{"formula": "tetragonal Zn2SnSiP4", "sg": "I-4", "xc": "r²SCAN", "density [g/cm3]": 4.03, "energy relative to competing phases [meV/atom]": 9, "cohesion energy [eV atom⁻¹]": 3.38}
{"formula": "Ruddlesden-Popper La2CoO4", "sg": "I4/mmm", "xc": "r²SCAN", "heat of formation [eV atom⁻¹]": -2.94}
{"formula": "LuOI", "sg": "P4/nmm", "xc": "optB86b-vdW", "magnetic moment per atom [Bohr magnetons per atom]": 0.00}
{"formula": "GdTiSbO6", "sg": "Pna21", "xc": "HSE06", "calculated minimum direct band gap [eV]": 4.59, "density [g/cm3]": 6.57, "energy relative to competing phases [meV/atom]": -13}
{"formula": "monoclinic Rb4RuO4", "sg": "C2/m", "xc": "r²SCAN", "average volume per atom [Å³/atom]": 21.2}
{"formula": "cubic sodium hexafluorophosphate (NaPF6)", "sg": "Fm-3m", "xc": "r2SCAN+rVV10", "average volume per atom [Å³/atom]": 14.2, "experimental value": "volume 13.79 Å³/atom (diffraction)"}
{"formula": "tetragonal W4Mo3", "sg": "I4/mmm", "xc": "r²SCAN", "average volume per atom [Å³/atom]": 15.8}
{"formula": "tetragonal LiAlGeSe4", "sg": "I-4", "xc": "r2SCAN+rVV10", "minimum energy separation to the next conduction band for states near the CBM [eV]": 1.23, "effective electron mass mn* in the direction of lowest mass [m_0]": 0.47, "electron effective mass in the heaviest direction [m_0]": 0.61, "energy of the lowest opposite-spin conduction state above the conduction band minimum [eV]": 0.00, "energy separation to the next conduction band at the CBM [eV]": 1.28, "minimum splitting between the top two valence bands near the VBM [eV]": 0.00}
{"formula": "ZrAuZn2", "sg": "Cmcm", "case": "(100) surface", "xc": "r²SCAN", "E_vac − EF [eV]": 4.44}
{"formula": "trigonal YHf2N3", "sg": "P-3m1", "xc": "r2SCAN, quasi-harmonic to first order", "mean linear thermal expansion coefficient at 300 K from r2SCAN [ppm/K]": 6.7, "r²SCAN mean coefficient of linear thermal expansion (CLTE) between 300 and 1000 K [ppm/K]": 7.8, "average Grüneisen parameter at 300 K (r2SCAN)": 1.76, "constant-volume thermal pressure coefficient at 300 K from the r2SCAN functional [MPa/K]": 4.72}
{"formula": "sinoite (disilicon dinitride oxide)", "case": "H interstitial defect (H_i)", "xc": "the study of a defect (r2SCAN, against HSE06's band edges)", "mid-gap defect formation energy in the most favourable chemical-potential limit [eV]": 2.19}
{"formula": "orthorhombic KBaNbS4", "sg": "Pnma", "case": "H interstitial defect (H_i)", "xc": "the study of a defect (r2SCAN+rVV10, against HSE06's band edges)", "mid-gap defect formation energy in the most favourable chemical-potential limit [eV]": 1.35}
{"formula": "tetragonal ScNi4As2", "sg": "P4_2/mnm", "xc": "r²SCAN", "heat of formation [eV atom⁻¹]": -0.61}
{"formula": "Co2InSn", "sg": "Fm-3m", "xc": "r²SCAN", "heat of formation [eV atom⁻¹]": 0.19}
{"formula": "orthorhombic FeAlB", "sg": "Pmma", "xc": "r²SCAN", "density [g/cm3]": 5.34, "energy relative to competing phases [meV/atom]": 135, "cohesion energy [eV atom⁻¹]": 4.96, "density of states at the Fermi level [per eV per atom]": 0.33}
{"formula": "orthorhombic HoVO3", "sg": "Pnma", "xc": "r2SCAN+U", "rigidity modulus [GPa]": 91, "E [GPa]": 238}
{"formula": "orthorhombic Sc5PS4", "sg": "Immm", "xc": "r²SCAN", "average volume per atom [Å³/atom]": 17.9}
{"formula": "triclinic W3TeO12", "sg": "P1", "xc": "r2SCAN+rVV10", "heat of formation [eV atom⁻¹]": -1.99}
{"formula": "PbLa24Ti11O60", "sg": "Pm", "xc": "HSE06", "calculated band-gap energy [eV]": 4.01}
{"formula": "triclinic BaSrYWO6", "sg": "P-1", "xc": "HSE06", "calculated minimum direct band gap [eV]": 0.93}
{"formula": "rhombohedral ScHf4N5", "sg": "R-3m", "case": "isolated In impurity", "xc": "r²SCAN", "ΔH_sol(In on Hf site) [eV]": 2.82, "solution energy of In on the Hf site at saturation [eV]": 2.82, "misfit volume of substitutional indium on the hafnium sublattice [Å3]": 2.4}
{"formula": "tetragonal CeZn2Al2", "sg": "I4/mmm", "xc": "r²SCAN", "remark": "the magnetic order is undecided", "magnetic moment per atom [Bohr magnetons per atom]": 0.00}
{"formula": "tetragonal SrIr2Si2(001)", "sg": "I4/mmm", "xc": "r²SCAN", "remark": "on (001), C next to Si and Sr, H to Si", "DFT-r2SCAN energy of side-by-side CH4 dissociation products [eV]": -0.25}
{"formula": "Ti4BN3", "sg": "Pm-3m", "xc": "r²SCAN", "magnetic moment per atom [Bohr magnetons per atom]": 0.00}
{"formula": "hexagonal TmCuPb(10-12)", "sg": "P6_3mc", "xc": "r²SCAN", "surface energy per unit area [J/m^2]": 1.15}
{"formula": "monoclinic ordered Mg0.8Zn0.2Se(101)", "sg": "P2_1", "xc": "r²SCAN", "surface energy per unit area [J/m^2]": 0.48}
{"formula": "Heusler Ru2NbAl", "xc": "RPA on RPBE's orbitals, for r2SCAN+rVV10's lowest face", "RPA surface energy [J/m^2]": 3.05}
{"formula": "La4Ti3O12", "sg": "R-3", "case": "(0001) surface, atoms: as cut, against: SiC", "xc": "HSE06, as a correction to r2SCAN", "ionization energy I from DFT-HSE06 [eV]": 4.61, "E_vac − EC (HSE06) [eV]": -0.03}
{"formula": "hexagonal Bi2Sn3O9", "sg": "P6_3/m", "xc": "HSE06", "average volume per atom [Å³/atom]": 18.5}
{"formula": "monoclinic Ni2VTe3", "sg": "P2_1/m", "xc": "r2SCAN, with faces that a learned potential relaxed and DFT didn't", "nanoparticle formation energy ΔEf at a size of 5 nm, using slab models relaxed only with a machine-learned interatomic potential [eV atom⁻¹]": -0.250}
{"formula": "NbV4Ni4P4", "sg": "I4/m", "xc": "r²SCAN", "Wulff shape elongation": 1, "flatness of the equilibrium crystal shape": 1.04, "percentage of total facet area from the dominant form in the equilibrium morphology [%]": 27, "Wulff-averaged surface energy [J/m^2]": 2.05, "nanoparticle formation energy (size 5 nm) [eV atom⁻¹]": -0.590, "equilibrium morphology sphericity": 0.95}
{"formula": "monoclinic indium gallium zinc oxide (ZnInGaO4)", "sg": "Cm", "xc": "r²SCAN", "density [g/cm3]": 6.36, "energy relative to competing phases [meV/atom]": 8, "cohesion energy [eV atom⁻¹]": 4.45, "experimental value": "ZnInGaO4 (R-3m): density 6.1 g/cm³ (single crystal, epitaxial film, X-ray reflectivity)"}